Simulation summary

rhombohedral VPbO₂ (space group R3̄m), [112̄0] axis strained uniaxially by +2% by LDA => calculated band gap 0.00 eV
rhombohedral CaAl₂P₂ (space group R3̄m), lattice parameters set to CaAl₂As₂ values by r²SCAN => calculated band gap 0.50 eV
orthorhombic AsOF (space group Pna2₁), [001] axis strained uniaxially by +1% by HSE06+D3(BJ) => calculated band gap 5.43 eV
orthorhombic Na₃Ta₂NbO₉ (space group Cmmm) by r²SCANh => calculated band gap 3.31 eV
tetragonal HfTiPdCu (space group P4mm) by MS2 => calculated band gap 0.00 eV
LiNi2Au9 (space group P-3m1), on the lattice of LiPd2Au9 by r²SCAN => calculated band gap 0.00 eV
Ta2Ti3N5 (space group P-6m2) by r²SCAN+D3(BJ)-ATM => calculated band gap 0.00 eV
tetragonal Ba₂ScTaO₆ (space group I4/mmm), lattice parameters set to Ba₂YTaO₆ values by r²SCAN-L => calculated band gap 3.13 eV; vs measured: unstrained Ba2ScTaO6 (Fm-3m): band gap = 4.66 eV (powder, diffuse reflectance)
EuAgSeF (space group P4/nmm), +2% uniaxial strain along [110] by GGA-PBEsol => calculated band gap 0.00 eV; vs measured: unstrained EuAgSeF (P4/nmm): band gap = 2.11 eV (powder, diffuse reflectance spectroscopy)
MnFe2Pb3 (space group Cmmm) by HSE03 => calculated band gap 0.00 eV
orthorhombic Pb₃O₄ (space group Pbam), under biaxial strain of +1.5% in the (100) plane, other dimensions fixed by M06-SX => calculated band gap 2.10 eV; vs measured: unstrained Pb3O4 (red lead, P42/mbc): band gap = 2.14 eV
tetragonal IrRhPt₄Al₆ (space group I4/mmm) by HISS => calculated band gap 0.00 eV